At the CAM-B3LYP+SOC level, TiGeP2O (space group Cc) shows a bulk modulus B$_{0}$ of 23 GPa. At the DFT (PBEsol) level, SrCaAu$_{2}$Ga$_{2}$ (space group P-3m1, trigonal) shows an electronic DOS in a window of about ±0.2 eV centered on the Fermi energy of 0.538 states/eV per atom. According to PET-MAD-S 1.6+D3(BJ) (machine-learned potential), La$_{4}$TeSe$_{3}$At$_{4}$ (space group Cm, monoclinic) has a G$_{VRH}$ of 5.51 GPa, a polycrystalline Young's modulus (Hill) of 14.90 GPa and a ν$_{VRH}$ of 0.352. At the DFT (PBEsol) level, K$_{2}$InBiCl$_{6}$ (space group R3, rhombohedral) (shear strain of +1.12% between the [11-20] and [0001] directions) shows a computed bandgap of 2.08 eV. At the hybrid DFT (HSE06) level, In$_{4}$NP$_{2}$As (space group P-4m2, tetragonal) shows a computed direct band gap of 0.312 eV. According to DFT (PBEsol), Na$_{2}$TeBr$_{4}$I$_{2}$ (space group C2/m, monoclinic) has an electron effective mass m* of 0.66 m_e. According to DFT (PBEsol), K$_{4}$CdAsP (space group R3m, rhombohedral) has a polycrystalline longitudinal sound velocity of 3.370 km/s, a speed of sound (shear waves, polycrystal) of 1.836 km/s and a Debye temperature (elastic) of 184.1 K. According to optPBE-vdW, W2P3 (space group P-6m2) has a lowest zone-centre optic mode frequency (negative when imaginary) of 106.6 cm^-1. At the hybrid DFT (HSE06) level, SrMgSi (space group Pnma, orthorhombic) shows a computed bandgap of 0.37 eV. According to TASK, Sc$_{3}$In$_{2}$YN$_{6}$ (space group P-3m1, trigonal) has a m$_{h}$* (harmonic average over directions) of 0.441 m_e. According to DFT (r2SCAN), CuPN$_{2}$ (space group I-42d, tetragonal) (ε_[001] = +2.4%, uniaxial) has a computed bandgap of 2.25 eV. At the vdW-DF-cx level, CuAlCl4 (space group I-4) shows a ΔH$_{f}$ of -1.32 eV atom⁻¹. At the SCAN level, Cu$_{2}$Ga$_{2}$Se$_{3}$Te (space group C2, monoclinic) (remark: doubtful: it includes the strain energy of another functional's geometry) shows a ΔH$_{f}$ of -0.44 eV atom⁻¹. According to SevenNet-l3i5 (machine-learned potential), AgHgBiF$_{6}$ (space group P3, trigonal) (remark: without LO-TO splitting) has a maximum zone-center phonon frequency (no LO-TO splitting) of 376 cm^-1. At the hybrid DFT (HSE06) level, TaNbCo$_{3}$Cu (space group R3m, rhombohedral) (under biaxial strain of +3% in the (0001) plane) (remark: without LO-TO splitting) shows a maximum zone-center phonon frequency (no LO-TO splitting) of 400 cm^-1. According to DFT (r2SCAN), chalcopyrite zinc tin diarsenide has a computed bandgap of 0.33 eV. Measurements on ZnSnAs2 (I-42d) find a band gap of 0.7 eV (polycrystal, thermal gap from Arrhenius slope of high-temperature conductivity).